DFT results

D019 Ni3Sn | LDA | theoretical band gap: 0.00 eV [measured: band gap 0 eV (metallic, no gap)]
La2CuN3 in Immm, (100) plane strained biaxially by +2.4%, remaining dimensions unchanged | r²SCAN | largest spin moment on one atom: 0.144 μB | energy relative to the unstrained cell: 18.63 meV/atom | mean in-plane stress, positive in tension: 7.754 GPa
SnCl3F3Si in C2/m | LDA (remark: doubtful: it includes the strain energy of another functional's geometry) | formation energy: -1.76 eV per atom
CoAsS in Pmn21 | PBEsol | theoretical band gap: 0.00 eV [measured: CoAsS (cobaltite, Pca21): band gap 0.6 eV (298 K)]